When Er$_2$GeO$_5$ (C2/c, no. 15) is calculated with HSE06 (remark: 4f levels left out), the calculated band gap is 5.7 eV. We ran r2SCAN on ScLaTeO$_6$ (P$\bar{3}$1c, no. 163) and found that its calculated band gap is 4.2 eV. We ran HSE06 on SbAs$_3$Te$_6$ (P2$_1$/m, no. 11) and found that its calculated band gap is 0.7 eV. We ran HSE06 on alpha-CsSO2F (Pnma) and found that its calculated band gap is 6.1 eV. Measurements on MgGeO3 (Pbca) find an optical gap of 5.68 eV (polycrystal, 295 K, diffuse reflectance). When ilmenite-type MgGeO3 (R-3) is calculated with HSE06, the calculated band gap is 5.9 eV. When CoB$_{12}$S$_{11}$O$_{54}$ (P1, no. 1) is calculated with HSE06, the calculated band gap is 2.5 eV. We ran HSE06 on monoclinic Mo$_9$O$_{26}$ (P2/c, no. 13) and found that its calculated band gap is 0.1 eV. When Rh$_{28}$B$_{12}$S (P3m1, no. 156) (NM calculation) is calculated with r2SCAN, the calculated band gap is 0.0 eV. We ran r²SCANh on ScBiSe$_3$ (P2$_1$/m, no. 11) and found that its calculated band gap is 1.7 eV. When In$_2$Pd$_4$Mg$_3$ (R$\bar{3}$m, no. 166) is calculated with r²SCAN+rVV10, the calculated band gap is 0.0 eV. When Hg$_2$MgTe$_3$ (Cc, no. 9) is calculated with HSE06, the calculated band gap is 1.1 eV. We ran HSE06 on La$_3$TlO$_6$ (Ia$\bar{3}$, no. 206) and found that its calculated band gap is 2.4 eV. When ZrZnN$_2$ (Pna2$_1$, no. 33) is calculated with HSE06, the calculated band gap is 3.7 eV. We ran r2SCAN on AlGa$_7$P$_8$ (F$\bar{4}$3m, no. 216) and found that its calculated band gap is 1.9 eV. We ran r2SCAN on ZrHf$_7$O$_{16}$ (P$\bar{1}$, no. 2) and found that its calculated band gap is 4.5 eV. When MoSr$_3$N$_4$ (Pbca, no. 61) is calculated with HSE06, the calculated band gap is 3.3 eV. We ran HSE06 on CdAg$_2$SiTe$_2$S$_2$ (C2, no. 5) and found that its calculated band gap is 1.6 eV. When MgCaSrP$_2$ (Cmc2$_1$, no. 36) is calculated with r2SCAN, the calculated band gap is 1.5 eV. When ZrLa$_2$O$_5$ (C2/c, no. 15) is calculated with HSE06, the calculated band gap is 4.8 eV. When Zr$_3$SiO$_8$ (I$\bar{4}$2m, no. 121) is calculated with PBE0, the calculated band gap is 6.5 eV. We ran HSE06 on Ta$_4$HfBa$_3$O$_{15}$ (Pc, no. 7) and found that its calculated band gap is 3.8 eV. We ran r2SCAN on Pd$_9$Zr$_2$Y (P4/mmm, no. 123) and found that its calculated band gap is 0.0 eV. When SrCaSn (Pnma) is calculated with G0W0 with spin-orbit coupling, the calculated band gap is 0.8 eV. We ran r²SCANh on NbBi$_7$Lu$_8$O$_{32}$ (C2, no. 5) and found that its calculated band gap is 2.2 eV. We ran r2SCAN on Sn$_2$Pd$_3$Ba (P6mm, no. 183) and found that its calculated band gap is 0.0 eV. We ran r2SCAN on V$_2$Nb$_5$ (I4/mmm, no. 139) and found that its calculated band gap is 0.0 eV. When Ca2SiO4 (Fd-3m) is calculated with HSE06, the calculated band gap is 4.0 eV. When IrPS (P2$_1$3, no. 198) is calculated with HSE06, the calculated band gap is 2.7 eV. We ran HSE06+D3 on Cs$_3$BP$_2$ (C2/c, no. 15) and found that its calculated band gap is 2.5 eV. When U2O5 (C2/c) is calculated with r2SCAN, the calculated band gap is 0.9 eV. We ran HSE06 on TaPr$_3$O$_4$I$_6$ (P6$_3$/m, no. 176) (remark: 4f levels left out) and found that its calculated band gap is 2.7 eV. We ran HSE06 on CdGa4As4S (R3m) and found that its calculated band gap is 1.1 eV.